DFT results

When unstrained HfO2 (P21/c) is measured, the volume is 11.53 Å³/atom (diffraction). With PBEsol, we obtain for tetragonal hafnium dioxide (+2.4% uniaxial strain along [001]) a volume of 11.1 Å³/atom. Experiment gives Si (Fd-3m) a volume of 20.02 Å³/atom (diffraction). With modified Tersoff (force field), we obtain for hexagonal diamond silicon a volume of 20.1 Å³/atom. With PBE+D3(BJ), we obtain for MoReS₄ (#164) a volume of 17.0 Å³/atom. With rigid-ion Morse (force field), we obtain for BaSrZr2O6 (Amm2) (remark: doubtful) a volume of 14.6 Å³/atom.